Task: estimate the SCAN result for tetragonal Ca2S2Se2Zr (I4/mmm) (at 1 GPa).
Answer: theoretical minimum vertical band gap 0.453 eV

Q: What does HISS give for orthorhombic C2Cl4N3P (Cmcm)?
A: The theoretical minimum vertical band gap is 5.491 eV.

Task: estimate the optB88-vdW result for hexagonal phosphorus trifluoride (PF3) (P63) (at 1 GPa).
Answer: theoretical minimum vertical band gap 5.868 eV

Q: What does r2SCAN give for tetragonal Ba2F6Zn (I4/mmm) (-3% equibiaxial strain in (110))?
A: The theoretical minimum vertical band gap is 6.567 eV.

Q: What does HSE06 give for monoclinic ordered GeSe0.5Te0.5 (Cm)?
A: The theoretical minimum vertical band gap is 1.260 eV.

Task: estimate the RS-DDH result for tetragonal AgCdS4Sb (I-4).
Answer: theoretical minimum vertical band gap 2.363 eV

Q: What does GW (G0W0@r²SCAN) give for orthorhombic AlGa4InN6 (Cmmm) (uniaxially strained by +1.6% along [001])?
A: The theoretical minimum vertical band gap is 2.658 eV.

Measurements on MgGeP2 (sphalerite, F-43m) find a band gap of 2.0 eV.
Task: estimate the PBEsol result for chalcopyrite magnesium germanium phosphide.
Answer: theoretical minimum vertical band gap 1.292 eV

Experimentally, unstrained ZnSe (F-43m) has a hole mass of 0.6 m_e (density-of-states). Experimentally, unstrained ZnSe (wurtzite, P63mc) has a band gap of 2.8 eV (0 K, direct).
Q: What does HSE06 give for hexagonal zinc selenide (uniaxially strained by -2.25% along [1-100])?
A: The theoretical minimum vertical band gap is 2.312 eV, the hole effective mass (harmonic mean over directions) is 0.361 m_0, the E_strain is 2.861 meV per atom and the uniaxial tensile stress (negative in compression) is -1.732 GPa.

Q: What does HSE06 give for rhombohedral KSbSeTe (R3m)?
A: The theoretical minimum vertical band gap is 1.809 eV.

Task: estimate the LDA result for a sheet of CdSn5O6 (+0.8% biaxial strain in its plane).
Answer: theoretical minimum vertical band gap 1.512 eV

Task: estimate the GW (G0W0@PBE) result for TiSiO4 (Cmmm).
Answer: theoretical minimum vertical band gap 2.871 eV

Q: What does TASK give for triclinic C3H5NTe2 (P-1) (at 4 GPa)?
A: The theoretical minimum vertical band gap is 1.779 eV.

Q: What does PBEsol+D3(BJ) give for monoclinic C6H9N3S2 (P21) (at 1 GPa)?
A: The theoretical minimum vertical band gap is 1.824 eV.

Task: estimate the HSE06 result for CaTiF6 (R-3).
Answer: theoretical minimum vertical band gap 7.125 eV and median energy of optical transitions 12.11 eV

Task: estimate the HSE06 result for monoclinic LaMoN3 (P21/m).
Answer: theoretical minimum vertical band gap 2.374 eV

Q: What does HSE06 give for orthorhombic Cd3STe2 (Imm2)?
A: The theoretical minimum vertical band gap is 1.461 eV.

Task: estimate the HSE06 result for tetragonal AgIn2LiSe4 (I-4) (+2% biaxial strain parallel to (100), zero out-of-plane strain).
Answer: theoretical minimum vertical band gap 1.718 eV, hole effective mass (harmonic mean over directions) 0.412 m_0, E_strain 5.621 meV per atom and mean in-plane normal stress in the tension-positive convention 1.580 GPa

Task: estimate the MS2 result for orthorhombic ordered Mg0.5Zn0.5S (Pmc21) ([010] axis strained by -3.6%, remaining dimensions unchanged).
Answer: theoretical minimum vertical band gap 3.166 eV

Experiment gives Ba2BiO6Ta (R-3) a band gap of 3.2 eV (film, 40 nm, optical absorption).
Q: What does HSE12 give for rhombohedral Ba2BiO6Ta (R-3) (+3.6% shear, axes [1-100] and [0001])?
A: The theoretical minimum vertical band gap is 3.961 eV.

Task: estimate the HSEsol+SOC result for orthorhombic titanium(IV) nitride (Ti3N4) (Pnma).
Answer: theoretical minimum vertical band gap 0.935 eV

Q: What does r2SCAN give for Sr2TeSe2 (I4/mmm) (at 3 GPa)?
A: The theoretical minimum vertical band gap is 1.874 eV.

As measured, unstrained Sr3V2O8 (rhombohedral, R-3m) has an optical gap of 3.85 eV (fundamental absorption boundary, optical absorption).
Task: estimate the HSE06 result for monoclinic strontium orthovanadate (Sr3V2O8) (C2) (-1.6% equibiaxial strain in (001)).
Answer: theoretical minimum vertical band gap 5.440 eV

Task: estimate the HSE06 result for trigonal CaCl6CsSb (P312) (+0.5% equibiaxial strain in (0001)).
Answer: theoretical minimum vertical band gap 4.460 eV, median energy of optical transitions 9.120 eV, E_strain 0.109 meV per atom and mean in-plane normal stress in the tension-positive convention 0.138 GPa

Q: What does PBEsol give for monoclinic GaI4In2Na (P2/m)?
A: The theoretical minimum vertical band gap is 1.050 eV.

Task: estimate the HSE06 result for rhombohedral HgMg2Se5Zn2 (R3m).
Answer: theoretical minimum vertical band gap 1.502 eV

Q: What does DD-RSH-CAM give for rhombohedral CsSbTe2 (R3m)?
A: The theoretical minimum vertical band gap is 1.632 eV.

Q: What does GW (G0W0@HSE06) give for rhombohedral La6MoO12 (R-3)?
A: The theoretical minimum vertical band gap is 4.516 eV.

Q: What does HSE06+D3 give for triclinic C6H4BrNO2 (P1) (at 2 GPa)?
A: The theoretical minimum vertical band gap is 4.224 eV.

Task: estimate the HSE06 result for cubic Cs3HO4S (P-43m) (in the Cs3SO4F lattice).
Answer: theoretical minimum vertical band gap 4.085 eV, Hill shear modulus 11.46 GPa, VRH Young's modulus 28.99 GPa, c11 36.80 GPa, c12 12.45 GPa and c44 11.00 GPa

Task: estimate the r2SCAN result for tetragonal HgMg2Te5Zn2 (I-4m2).
Answer: theoretical minimum vertical band gap 1.416 eV

Task: estimate the HSE06 result for tetragonal BiLuO4 (I41/a).
Answer: theoretical minimum vertical band gap 2.526 eV